DFT results

We ran CHGNet 0.3.0 (machine-learned potential) on perovskite-type BInSc3 (at 6 GPa) and found that its cell volume per atom is 18.9 A^3/atom. Experimentally, BInSc3 (Pm-3m) at ambient pressure has a volume of 18.96 Å³/atom (diffraction).

When AsB2Ga2N3 in #25 (at 2 GPa) is calculated with rev-vdW-DF2, the cell volume per atom is 13.3 A^3/atom.

We ran PBEsol on alpha-PbO2-type GeO2 in Pbcn and found that its cell volume per atom is 9.2 A^3/atom. In the lab, GeO2 (P42/mnm) shows a volume of 9.20 Å³/atom (diffraction).

When Si is calculated with PBE, the cell volume per atom is 20.4 A^3/atom. When it is measured, the volume is 20.02 Å³/atom (diffraction).

When K3O8V3 in #164 is calculated with PBE+U, the cell volume per atom is 15.5 A^3/atom.

We ran PET-OMAD-S (machine-learned potential) on ordered Zr0.5Ti0.5Si2 in #38 (-1% uniaxial strain along [010]) and found that its cell volume per atom is 15.1 A^3/atom.

When In3GaAsSb3 in Cm (-0.75% uniaxial strain along [100]) is calculated with PET-OMat-S (machine-learned potential), the cell volume per atom is 32.9 A^3/atom.

When ordered Hf0.2Ti0.8N in #166 is calculated with GFN1-xTB (tight binding), the cell volume per atom is 9.4 A^3/atom.

When ordered Ta0.5Nb0.5WC2 in #10 (-0.5% biaxial strain in the (100) plane) is calculated with PET-OMat-S (machine-learned potential), the cell volume per atom is 10.8 A^3/atom.

When cubic perovskite CsF3Pb is calculated with r2SCAN, the cell volume per atom is 22.1 A^3/atom. As measured, it has a volume of 22.12 Å³/atom (diffraction).

We ran PET-OMAD-S (machine-learned potential) on ordered Ge0.6Si0.4 in #166 (+2.4% biaxial strain in the (0001) plane) and found that its cell volume per atom is 22.3 A^3/atom.

We ran PBE+rVV10L on 2H-WTe2 in P63/mmc and found that its cell volume per atom is 25.5 A^3/atom.